Calculated properties

Compound & Symmetry & expt. & Method & Result \\
\hline
orthorhombic Fe7C3 & No. 62 & a = 4.537, b = 6.892, c = 11.913 Å (diffraction, on the paper's own axes) & optB88-vdW & lattice parameter a 4.522 angstrom; lattice parameter b 6.843 angstrom; unit-cell edge length c 11.701 angstrom \\
chalcopyrite AgAlSe2 & I-42d & a = 5.968 Å & DFT (PBEsol) & lattice parameter a 5.906 angstrom; unit-cell edge length c 11.034 angstrom \\